Calculated properties

tetragonal La₂Mn₂O₃S₂ in I4/mmm; DFT-r2SCAN; B0: 88 GPa
PdInSb in F-43m; r²SCAN+rVV10; B0: 96 GPa
orthorhombic CaNiC₂ in Amm2; DFT-r2SCAN; B0: 120 GPa
catangasite (Ca₃Ga₃TaSi₂O₁₄); DFT-r2SCAN; B0: 113 GPa
orthorhombic Ca₄N₂S in Pnma; r²SCAN+rVV10; B0: 74 GPa
orthorhombic CsClO₄ in Pnma; DFT-r2SCAN; B0: 15 GPa [experiment: bulk modulus 15 GPa]
cubic ZrPtSn in F-43m; DFT-r2SCAN; B0: 146 GPa
rhombohedral Ti₃Ir₃Al₂ in R3m; DFT-PBEsol; B0: 210 GPa
tetradymite-type Sb₂Te₂Se; r²SCAN+rVV10; B0: 31 GPa [experiment: bulk modulus 44 GPa (powder, high-pressure X-ray diffraction)]
monoclinic La₂ZnPtO₆ in P2₁/c; DFT-r2SCAN; B0: 165 GPa
rhombohedral BaZr(BO₃)₂ in R-3c; r²SCAN+rVV10; B0: 102 GPa
Sc6As5Te in C2/m; DFT-r2SCAN; B0: 88 GPa
hexagonal Rb₂NaP in P6₃/mmc; r²SCAN+rVV10; B0: 18 GPa
trigonal MnSb₂O₆ in P321; r²SCAN+U; B0: 159 GPa
TiN; DFT-r2SCAN; B0: 298 GPa [experiment: bulk modulus 277 GPa]
orthorhombic Ba₂CuGeSi₂ in Fmmm; DFT-r2SCAN; B0: 56 GPa
cubic Zr₆Pd₇Al₁₆ in Fm-3m; DFT-r2SCAN; B0: 141 GPa
monoclinic Tb₂BC in C2/m; DFT-r2SCAN; B0: 61 GPa
NaTcO4 in P21/c; r²SCAN+rVV10; B0: 21 GPa
SrAg8Ga4 in I4/mmm; DFT-r2SCAN; B0: 84 GPa
hexagonal Zr₅AgBi₃ in P6₃/mcm; DFT-r2SCAN; B0: 110 GPa
hexagonal Pt₉Cu₃B₅ in P-62m; DFT-r2SCAN; B0: 248 GPa
cubic TlUO₃ in Pm-3m; DFT-r2SCAN; B0: 148 GPa
cubic CrGa₄ in Im-3m; DFT-r2SCAN; B0: 101 GPa
orthorhombic Sc₂GaAs in Cmcm; DFT-r2SCAN; B0: 84 GPa
Y6Sb5Te in C2/m; DFT-r2SCAN; B0: 64 GPa
CuNi3O6 in Cmmm; DFT-r2SCAN; B0: 222 GPa
trigonal Sn₃Te₂S in P-3m1; r²SCAN+rVV10; B0: 50 GPa
half-Heusler LiInSn in F-43m; DFT-r2SCAN; B0: 40 GPa
rhombohedral Ti₃N₂ in R-3c; DFT-r2SCAN; B0: 241 GPa
orthorhombic Cu₂NiTeO₆ in I2₁2₁2₁; r²SCAN+U; B0: 167 GPa
FeGe in C2/m; DFT-r2SCAN; B0: 109 GPa [experiment: FeGe (cubic B20, P213): bulk modulus 135 GPa (230 K, high-pressure synchrotron powder diffraction)]